Computed values

formula  space group  functional  result  experiment
Rb2PtTeO5  Cmcm  r2SCAN  magnetic moment 0.0 μB per atom  -
Ba2CuRuO6  P63/mmc  r2SCANh  computed band gap 1.0 eV  -
LiCa2AsSe  P63/mmc  r2SCAN+rVV10  shear modulus 39 GPa; Young's modulus 93 GPa  -
GaAsO3  Pnma  r2SCAN  formation energy -1.5 eV per atom  -
KCuTe  P63/mmc  r2SCAN  volume 29 Å³ per atom  volume 28.57 Å³/atom (diffraction)
LiTi16Ta5C14O9  P1  r2SCAN  volume 10 Å³ per atom  -
Cs4AuI3  Im-3m  r2SCAN+rVV10, without spin-orbit coupling, averaged at 300 K, over all directions  mean hole mass 1.79 mₑ  -
OsSbS  Pbca  r2SCAN+rVV10  formation energy -0.3 eV per atom  -